Within GGA-PBE, Hf2TiMoSi2 (space group P21/m) is found to have a lattice constant a of 6.935 Å, a lattice constant b of 3.568 Å, a lattice constant c of 8.244 Å, a density of 9.069 g/cm³, a mean distance to the nearest neighbour of 2.617 Å and a β of the conventional cell of 90.40 °. Within GGA-PBEsol, ZrN (zirconium(III) nitride) (space group No. 194) (biaxial ε$_{∥}$ = -1.5%, (0001) plane) is found to have a density of states within about 0.2 eV of the Fermi level of 0.277 states/eV per atom, an energy relative to the unstrained cell of 10.13 meV/atom and a mean in-plane stress, positive in tension of -9.067 GPa. ZrCu (space group No. 221) was studied in MACE-MPA-0 (machine-learned potential), where its volume equals 17.5 Å³ per atom. Within LDA, IrCu3 (space group Cmmm) is found to have a density of states within about 0.2 eV of the Fermi level of 0.557 states/eV per atom and a mean Fermi velocity of 5.122 10⁵ m/s. ordered Ge$_{0.5}$Sn$_{0.5}$O$_{2}$ (space group No. 164) (under 2 GPa) was studied in rigid-ion Morse (force field), where its volume equals 24.0 Å³ per atom. CrVBi2 (space group P-3m1) (+0.8% biaxial strain in the (0001) plane) was studied in SevenNet-0 (machine-learned potential) (remark: doubtful: it relaxed to a cell whose proportions differ from the given one's by over 8%), where its volume equals 23.2 Å³ per atom. Within GGA-PBEsol, wurtzite zinc monoselenide (space group No. 186) (biaxial ε$_{∥}$ = +1.5%, (0001) plane) is found to have a lowest optical phonon at the zone centre (negative if imaginary) of 50.93 cm⁻¹. YSeH (space group P-6m2) (-2.4% uniaxial strain along [11-20]) was studied in GW (G0W0@PBE), where its calculated smallest direct gap equals 2.858 eV. hexagonal SmMn₆Sn₄Ge₂ (samarium manganese tin germanide) (space group P6/mmm) was studied in GGA-PBE, where its lattice constant a equals 5.364 Å and its lattice constant c equals 8.751 Å. InSc$_{6}$N$_{7}$ (space group No. 71) (under 12 GPa) was studied in LDA, where its calculated smallest direct gap equals 0.265 eV. Within GLLB-SC, cubic perovskite potassium cadmium trifluoride (under 6 GPa) is found to have a calculated band gap of 6.17 eV. Within r²SCAN, NbTiC$_{2}$ (space group No. 123) is found to have a density of states within about 0.2 eV of the Fermi level of 0.304 states/eV per atom and a mean Fermi velocity of 6.617 10⁵ m/s. ordered W$_{0.5}$Mo$_{0.5}$O$_{3}$ (space group No. 99) (under 4.5 GPa) was studied in LDA (remark: without LO-TO splitting), where its highest zone-center phonon frequency equals 1071 cm⁻¹. AlGd$_{2}$Mg$_{2}$Si$_{4}$ (space group No. 64) was studied in PBE+U, where its lattice constant a equals 5.832 Å, its lattice constant b equals 15.58 Å and its lattice constant c equals 7.793 Å. NiPdSi$_{2}$ (space group No. 31) was studied in r²SCAN, where its density equals 6.840 g/cm³, its mean distance to the nearest neighbour equals 2.339 Å, its lattice constant a equals 3.386 Å, its lattice constant b equals 5.387 Å, its lattice constant c equals 5.890 Å and its mean distance from the Pd site to its 10 nearest neighbours equals 2.588 Å. Within GGA-PBE, spinel CdCr2S4 (space group Fd-3m) (spins alternating (001) planes) is found to have a net magnetic moment of 0.00 μB per atom. In experiments on CdCr2S4 (Fd-3m), the net moment is 0.857 μB/atom (at 2 K, by SQUID magnetometry, on a single crystal). Within BLYP+D3, ordered Cd$_{0.5}$Zn$_{0.5}$Se$_{0.5}$Te$_{0.5}$ (space group No. 25) (-2.4% equibiaxial strain in (100), other strain components zero) (remark: without LO-TO splitting) is found to have a highest zone-center phonon frequency of 215 cm⁻¹. 24R-carborundum (+3% equibiaxial strain in (0001), other strain components zero) was studied in PET-OMAD-S (machine-learned potential), where its energy relative to the unstrained cell equals 31.53 meV/atom and its mean in-plane stress, positive in tension equals 15.27 GPa. Within PET-OMAD-S (machine-learned potential), ReWO$_{6}$ (space group No. 51) (+1% axial strain in the [100] direction) is found to have a volume of 13.5 Å³ per atom. PtVS$_{4}$ (space group No. 10) was studied in rev-vdW-DF2, where its formation energy equals -0.65 eV per atom. Within GGA-PBEsol, PtTi$_{3}$Si$_{4}$ (space group No. 6) (biaxial ε$_{∥}$ = +1.6%, (001) plane) is found to have a density of states within about 0.2 eV of the Fermi level of 0.670 states/eV per atom, an energy relative to the unstrained cell of 4.040 meV/atom and a mean in-plane stress, positive in tension of 2.850 GPa. NiZn$_{2}$O$_{3}$ (space group No. 164) (in the Mn$_{2}$NiO$_{3}$ lattice) was studied in GGA-PBE, where its mean distance to the nearest neighbour equals 2.167 Å and its mean distance from the Zn site to its 6 nearest neighbours equals 2.185 Å. Within MACE-MPA-0 (machine-learned potential), ordered PbHf$_{0.5}$Ti$_{0.5}$O$_{3}$ (space group No. 99) (biaxial ε$_{∥}$ = +1.5%, (001) plane) is found to have a volume of 14.1 Å³ per atom. Within vdW-DF-cx, NbZrCN (space group No. 123) (-1% axial strain in the [001] direction) is found to have a volume of 11.5 Å³ per atom.